formula	space group	case	functional	cell volume per atom [Å³/atom]	measured
RuPt₂	P3̄m1, no. 164	-	DFT-r2SCAN	14.7	-
Ga₂AlBSb₄	R3m, no. 160	-	DFT-PBEsol	25.9	-
ordered GaAs₀.₄Sb₀.₆	R3m, no. 160	-	DFT (LDA)	25.6	-
Ni₂SnSb	R3̄m, no. 166	-	MACE-MPA-0 (machine-learned potential)	18.2	-
Ba₂AgCu	R3m, no. 160	-1% biaxial strain in the (11-20) plane	HISS	40.1	-
TiSnO₄	I4̄m2, no. 119	+3% biaxial strain in the (001) plane	DFT-r2SCAN	13.0	-
AlRhPdZn	Imm2, no. 44	-	DFT-HSE06	13.6	-
ZnBi2SnO6	R3	-	r2SCAN+D3(BJ)-ATM	13.3	-
Cd₅HgSe₄Te₂	P3m1, no. 156	+1.5% uniaxial strain along [11-20]	rev-vdW-DF2	32.2	-
chalcopyrite CuAlSe₂	-	-	DFT (LDA)	20.7	volume = 21.54 Å³/atom (diffraction)
ScMn2Si2	I4/mmm	-	SCAN+rVV10	14.5	-
Mg2AsP7	P1	-	PET-OMAD-S (machine-learned potential)	19.7	-
Li₂MgGeTe₄	I4̄, no. 82	-	PET-MAD-S 1.6 (machine-learned potential)	31.2	-
Zr₂Hf₃Ir	R3̄m, no. 166	-	mBEEF	20.5	-
La₆As₂Se₃S	C2, no. 5	-	DFT-PBEsol	27.2	-
HfAgGa	P6̄m2, no. 187	-	MS2	17.5	-